Formula; Space group; Theory; Result; lab value
Be2C (beryllium carbide); Fm-3m; vdW-DF2; "isotropic shear modulus 216 GPa; isotropic modulus of elasticity E 473 GPa; isotropic Poisson's ratio 0.0934; elastic tensor component C11 561 GPa; elastic tensor component C12 10.5 GPa; elastic tensor component C13 10.5 GPa"; Young's modulus = 313.81 GPa (293 K), Poisson's ratio = 0.1
rock-salt YbS; Fm-3m; RPBE; mean atomic volume 22.8 A^3/atom; volume = 22.87 Å³/atom (diffraction)
Ba5In4Te4S7; Imm2; PBE; mean atomic volume 32.8 A^3/atom; volume = 31.43 Å³/atom (293 K, diffraction)
AgBiP2Se6; R-3; PBE0; "a 6.711 Å; c-axis lattice parameter 44.676 Å"; a = 6.652, c = 39.615 Å (single crystal, 298 K, single-crystal X-ray diffraction)
Cs2CdSn3Se8 (cesium cadmium tin selenide); P2_12_12_1; revPBE+D3; "a 7.932 Å; b-axis lattice constant 12.509 Å; c-axis lattice parameter 18.484 Å"; a = 7.934, b = 12.734, c = 18.539 Å (293 K, diffraction, on the paper's own axes)
rock-salt NbC; Fm-3m; rev-vdW-DF2; "vL 8.70 km/s; S-wave velocity VS 5.19 km/s; Debye temperature 760 K"; Debye temperature = 637 K (NaCl type, 298 K, diffraction, X-ray Debye-Waller factors)
rhombohedral LaAlO3; -; HSEsol; bulk modulus K 211 GPa; bulk modulus = 177 GPa (rhombohedral perovskite, XRD)
NaCl-type YSb; -; r2SCAN0; bulk modulus K 66 GPa; bulk modulus = 58 GPa (synchrotron powder X-ray diffraction under pressure)